| compound | space group | case | measured | theory | result |
|---|---|---|---|---|---|
| Y$_2$MgNi$_3$Sb$_3$ | P3m1, #156 | - | - | r²SCAN | volumetric mass density 6.74 g/cc; formation energy ΔE$_{cp}$ relative to the most competing phases 34 meV/atom; cohesive energy 4.28 eV per atom; electronic DOS g(E$_F$) 0.29 per eV per atom |
| NiAl$_2$S$_4$ | P-3m1, #164 | - | - | HSE | calculated VBM–CBM gap 2.39 eV |
| RbMo2Br4Cl3 | C2, No. 5 | - | - | r2SCAN+U | V/N 30.1 Å³ per atom |
| Sr$_5$Ca$_3$Si$_4$ | Pm, #6 | - | - | r²SCAN | magnetization M 0.00 Bohr magnetons per atom |
| TlPrHgTe$_3$ | Pnma, #62 | - | - | r2SCAN+rVV10 | compression modulus 27 GPa |
| KCo$_2$Ga$_4$ | P4/mmm, #123 | - | - | the learned potential PET-OMATPES, at its own relaxed structure and not DFT's | MLFF-relaxed volume 19.09 Å³ per atom; E$_{form}$ (relaxed and evaluated with an ML potential) -0.058 eV per atom; MLIP E$_{hull}$ (MLIP-relaxed structure) 172 meV/atom |
| Co$_3$O$_2$(BO$_3$) | P2/m, #10 | - | Co3O2(BO3) (Pbam): volume = 9.17 Å³/atom (diffraction) | r2SCAN+U | V/N 9.4 Å³ per atom |
| W$_9$O$_{25}$Cl$_4$ | Amm2, #38 | - | - | r²SCAN | E$_f$ -2.17 eV per atom |
| Hf$_4$Os$_5$P$_3$ | Amm2, #38 | - | - | r²SCAN | volumetric mass density 15.19 g/cc; formation energy ΔE$_{cp}$ relative to the most competing phases 359 meV/atom; cohesive energy 6.85 eV per atom; electronic DOS g(E$_F$) 0.61 per eV per atom |
| Bi$_4$O$_5$Se | P-1, #2 | - | - | r2SCAN+rVV10 | volumetric mass density 9.42 g/cc; cohesive energy 3.91 eV per atom |
| LiSiB | F-43m, #216 | - | - | r²SCAN | volumetric mass density 2.45 g/cc; formation energy ΔE$_{cp}$ relative to the most competing phases 37 meV/atom; cohesive energy 4.32 eV per atom |
| CuMnO$_3$ | P-1, #2 | - | - | r2SCAN+rVV10 | volumetric mass density 5.81 g/cc; cohesive energy 4.79 eV per atom |
| In3AlP4 | Pm | - | - | HSE | E$_f$ -0.42 eV per atom |
| rock-salt CsCl | Fm-3m | - | CsCl (Pm-3m): band gap = 8.1 eV | r2SCAN+rVV10 | calculated smallest direct gap 5.48 eV |
| BeCO$_3$·H$_2$O | Cc, #9 | - | - | DD-r2SCANH | calculated VBM–CBM gap 10.56 eV |
| MnGe | P6/mmm, #191 | - | - | r²SCAN | V/N 16.7 Å³ per atom |
| Ba$_2$SrGa$_2$Al$_2$ | Immm, #71 | - | - | r²SCAN | volumetric mass density 4.06 g/cc; formation energy ΔE$_{cp}$ relative to the most competing phases 40 meV/atom; cohesive energy 3.06 eV per atom; electronic DOS g(E$_F$) 0.76 per eV per atom |
| LuCo$_4$B$_4$ | P4$_2$/nmc, #137 | - | - | r²SCAN | V/N 9.4 Å³ per atom |
| LaCo$_4$Ni$_5$Zn$_4$ | I4/mcm, #140 | - | - | r²SCAN | calculated VBM–CBM gap 0.00 eV |
| Rh$_2$VSn | Fm-3m, #225 | - | volume = 14.84 Å³/atom (diffraction) | r²SCAN | V/N 15.4 Å³ per atom |
| La6PdI10 | P-1 | - | - | HISS | band gap calculated with HISS 0.27 eV; calculated E$_g$^dir − E$_g$ (HISS) 0.06 eV |
| monazite NdPO$_4$ | - | - | density = 5.43 g/cm³ (monazite, natural mineral, calculated from cell) | r²SCAN | volumetric mass density 5.39 g/cc; formation energy ΔE$_{cp}$ relative to the most competing phases -174 meV/atom |
| LiBa2AuSb2 | P-6m2 | - | - | HSE | calculated smallest direct gap 0.11 eV |
| EuPdPt | Imma, #74 | - | - | r²SCAN | compression modulus 124 GPa |
| C15 YCo$_2$ | - | - | - | r²SCAN | volumetric mass density 7.44 g/cc; formation energy ΔE$_{cp}$ relative to the most competing phases 51 meV/atom; cohesive energy 4.61 eV per atom; electronic DOS g(E$_F$) 1.05 per eV per atom |
| CsTl2CuF5 | P4/mbm | - | - | r²SCAN | E$_f$ -2.12 eV per atom |
| LiEu$_2$N | P-3m1, #164 | - | - | r²SCAN | E$_f$ -0.66 eV per atom |
| K$_2$BaTe$_2$ | P-3m1, #164 | - | - | a learned potential, quasi-harmonic to first order, on a structure that the potential relaxed and DFT didn't | mean linear thermal expansivity at 300 K calculated with a machine-learned force field (MLFF) 19.6 ×10⁻⁶ K⁻¹; MLIP-predicted mode-averaged Gruneisen parameter at T = 300 K 1.31; thermal pressure coefficient αK_T at 300 K (MLIP) 1.26 MPa/K; a-axis CTE at 300 K (MLIP) 16.0 ×10⁻⁶ K⁻¹; MLIP-predicted axial thermal expansion coefficient α$_b$ at 300 K 16.0 ×10⁻⁶ K⁻¹; linear thermal expansion coefficient α$_c$ at 300 K calculated with a machine learning interatomic potential 26.6 ×10⁻⁶ K⁻¹ |
| KAuS$_2$ | P4/mbm, #127 | element: K | - | PBEsol, harmonic | single-axis r.m.s. vibration amplitude of potassium at 298 K calculated with the PBEsol functional 0.159 Å |
| CsNiO$_2$ | I-42d, #122 | start: r²SCAN | - | spin-polarised G0W0@r2SCAN (with PBE+U's spin-orbit coupling added) | QP gap E$_g$ (G0W0/r2SCAN, with spin-orbit interaction) 1.66 eV; conduction band edge spin splitting (r2SCAN+G0W0 with SOC) 0.00 eV; spin-orbit-corrected offset of the lowest empty d level above E$_C$ in single-shot GW starting from r2SCAN 0.00 eV |
| Lu2CoTcO6 | P21/m | - | - | r2SCAN+U | E$_f$ -2.75 eV per atom |
| AgZn$_3$BS$_5$ | P1, #1 | - | - | r2SCANh | calculated smallest direct gap 3.24 eV; volumetric mass density 4.32 g/cc |